Within r2SCAN, RbClF2 (C2/m) is found to have an incompressibility of 12 GPa.
Within LDA, LiTaRuSn intermetallic (F-43m) is found to have a mean atomic volume of 15.0 Å3/atom.
the aluminum nitride AlN (P42/mnm) was studied in DD-RSH-CAM, where its calculated minimum direct band gap equals 6.039 eV. Experiment gives AlN (F-43m) a smallest direct gap of 5.93 eV (film, spectroscopic ellipsometry).
La2AsSe (P4/mmm) was studied in LDA, where its DOS within ~0.2 eV of EF equals 0.380 states/eV per atom and its Fermi-surface average of vF equals 6.714 10⁵ m/s.
LiBeZrAu intermetallic (F-43m) was studied in AM05+SOC (remark: doubtful), where its orientationally averaged effective hole mass (harmonic average) equals 0.851 m_e.
Within PBEsol, MoP (P-6m2) is found to have an incompressibility of 238 GPa. Measurements on it find a bulk modulus of 213 GPa (WC-type hexagonal, powder, 300 K, high-pressure synchrotron XRD).
SnSSe (P21/m) was studied in r²SCAN+rVV10, where its softest optical mode frequency at q = 0 (negative if unstable) equals 69.00 cm^-1.
the ruthenium oxide Ru2O5 (C2/m) was studied in HSE03, where its mean atomic volume equals 12.4 Å3/atom.
W2SiC (Imm2) was studied in OFR2, where its mean atomic volume equals 12.7 Å3/atom.
Within TASK, ZnSrC2N4 (Cmcm) is found to have a calculated bandgap energy of 4.44 eV.
HfTiS3Se (P3m1) was studied in MS2 (remark: doubtful: the gap is so narrow that the bands may be inverted), where its orientationally averaged effective hole mass (harmonic average) equals 0.194 m_e.
La2ScZrP4 (P2/m) was studied in PBEsol, where its DOS within ~0.2 eV of EF equals 0.250 states/eV per atom, its Hill-averaged shear modulus GH equals 59.23 GPa, its E_VRH equals 148.2 GPa, its ν_VRH equals 0.251, its longitudinal sound speed in the polycrystalline material equals 5.905 km/s and its S-wave velocity of the polycrystalline material equals 3.405 km/s.
Rb2SeCl4IBr (I4mm) was studied in rSCAN, where its mean atomic volume equals 31.8 Å3/atom.
ZrGeO4 (Pmn21) was studied in rigid-ion Morse (force field), where its Hill-averaged shear modulus GH equals 120.7 GPa, its E_VRH equals 315.1 GPa, its ν_VRH equals 0.305, its longitudinal sound speed in the polycrystalline material equals 8.699 km/s, its S-wave velocity of the polycrystalline material equals 4.606 km/s and its ΘD (elastic) equals 687.5 K.
Within LAK, the barium scandium iron oxide Ba2ScFeO6 (Fm-3m) (remark: not the ground state) is found to have a net spin moment of 0.30 μB per atom.
InLa2Zn3Al4 (P-4m2) was studied in r²SCAN+SOC, where its mean atomic volume equals 20.7 Å3/atom.
Nb5Mo3 (P4/mmm) (+2% biaxial strain in the (100) plane) was studied in r2SCAN (remark: without LO-TO splitting), where its highest optical phonon frequency at Γ equals 239 cm^-1.
Within r2SCAN, HfZrSn2As2 (P4mm) is found to have a DOS within ~0.2 eV of EF of 0.413 states/eV per atom, a Drude plasma energy ħω_p averaged over directions of 5.114 eV, a ħω_p,ab of 5.671 eV, a c-axis unscreened plasma energy of 3.757 eV, a ρ0λ averaged over transport directions of 14.83 10⁻¹⁶ Ω m² and a ρλ figure of merit for basal-plane transport of 12.63 10⁻¹⁶ Ω m².
the scandium aluminum nitride Sc3AlN4 (Cmmm) (biaxially strained by -0.5% in the (001) plane) was studied in HSE06, where its calculated minimum direct band gap equals 1.279 eV.
MgCdZn2O4 (Cmmm) (+1.5% shear strain between [010] and [001]) was studied in PBEsol, where its calculated bandgap energy equals 0.84 eV.
TaNb2Pt3 intermetallic (P4/mmm) was studied in MACE-MPA-0 (machine-learned potential), where its softest optical mode frequency at q = 0 (negative if unstable) equals 65.94 cm^-1.
Ga2Al2BP5 (R3m) was studied in PET-OMat-S+D3(BJ) (machine-learned potential), where its C44 equals 45.55 GPa, its ν_VRH equals 0.269, its theoretical Vickers hardness (Hv, empirical model) equals 7.843 GPa, its longitudinal sound speed in the polycrystalline material equals 7.129 km/s, its S-wave velocity of the polycrystalline material equals 4.008 km/s and its ΘD (elastic) equals 502.6 K.
Sn2TiSr2BaO9 (P3m1) was studied in rigid-ion Morse (force field), where its incompressibility equals 158 GPa.
Zr2AgCu intermetallic (P4mm) was studied in rev-vdW-DF2, where its DOS within ~0.4 eV of EF equals 0.570 states/eV per atom.